Benchmark for cubic BaF2 (Fm-3m)

TO phonon. Calculations give 180 cm⁻¹ with GGA-PBEsol, 146 cm⁻¹ with revPBE, 183 cm⁻¹ with optB86b-vdW, 170 cm⁻¹ with B3LYP, 173 cm⁻¹ with PBE+D3, 189 cm⁻¹ with r²SCAN+D3, 164 cm⁻¹ with GGA-PBE, 185 cm⁻¹ with r2SCAN meta-GGA, 181 cm⁻¹ with rev-vdW-DF2, 174 cm⁻¹ with PBE0, 172 cm⁻¹ with HSE06 hybrid DFT, 163 cm⁻¹ with revPBE+D3, 193 cm⁻¹ with r²SCAN+rVV10 and 200 cm⁻¹ with DFT-LDA. Experiment gives 193 cm⁻¹ (fluorite, 100 K), 184 cm⁻¹ (fluorite, 298 K), 181 cm⁻¹ (fluorite, far-IR reflectance) and 189 cm⁻¹ (fluorite, 298 K).

Highest zone-center phonon (calculated without LO-TO splitting). Calculations give 243 cm⁻¹ with optB86b-vdW, 249 cm⁻¹ with r²SCAN+rVV10, 234 cm⁻¹ with B3LYP, 242.8 cm⁻¹ with GGA-PBEsol, 248.6 cm⁻¹ with PBEsol+D3, 237 cm⁻¹ with PBE0, 215 cm⁻¹ with RPBE, 237 cm⁻¹ with HSE06 hybrid DFT, 244.6 cm⁻¹ with WC, 231 cm⁻¹ with revPBE+D3, 243 cm⁻¹ with r2SCAN meta-GGA, 256 cm⁻¹ with DFT-LDA, 230.9 cm⁻¹ with GGA-PBE and 233.2 cm⁻¹ with SevenNet-0 (machine-learned potential). Experiment gives 240.9 cm⁻¹ (fluorite, single crystal, 300 K, Raman spectroscopy).

Density. Calculations give 4.9 g/cm³ with r²SCAN+U, 4.97 g/cm³ with r²SCAN+rVV10, 4.95 g/cm³ with r²SCAN0, 4.973 g/cm³ with GGA-PBEsol, 4.93 g/cm³ with optB86b-vdW, 4.869 g/cm³ with HSE06 hybrid DFT, 4.88 g/cm³ with PBE0, 4.9 g/cm³ with r2SCAN meta-GGA and 4.72 g/cm³ with GGA-PBE. Measurements give 4.9 g/cm³.